Calculated properties

ScAg4 (I4/m) by PET-OMAD-S (machine-learned potential) => bulk modulus 109 GPa
GaN, under biaxial strain of +0.8% in the (11-20) plane by HSE06@PBE => calculated smallest direct gap 3.044 eV [observed: unstrained GaN (hexagonal, P63mc): band gap 3.4 eV]
TaIrRh2 (P4/mmm), in the unit cell of TaIrCo2 by PBE => density of states within about 0.2 eV of the Fermi level 0.406 states/eV per atom, mean Fermi velocity 6.244 10⁵ m/s
GaAl2P2Sb (I-4m2) by PET-OMat-S+D3(BJ) (machine-learned potential) => bulk modulus 71 GPa
baddeleyite (ZrO2), at 3 GPa by rigid-ion Morse (force field) => volume 12 Å³ per atom [observed: ZrO2 (P21/c) at ambient pressure: volume 11.88 Å³/atom (diffraction)]
Ru2GeTi (P4/mmm) by PBEsol => mean Fermi velocity 3.344 10⁵ m/s, shear modulus (Hill average) 96.60 GPa, Young's modulus (Hill average) 255.2 GPa, elastic constant C11 396.3 GPa, elastic constant C12 168.9 GPa, elastic constant C13 146.1 GPa
SnZn2O3 (I4/mmm) by r2SCAN => volume 12 Å³ per atom
beta-SiC, under biaxial strain of +4.5% in the (110) plane by HSE06@PBE => calculated band gap 1.9 eV [observed: unstrained SiC (β (cubic, diamond-type), F-43m): band gap 2.2 eV]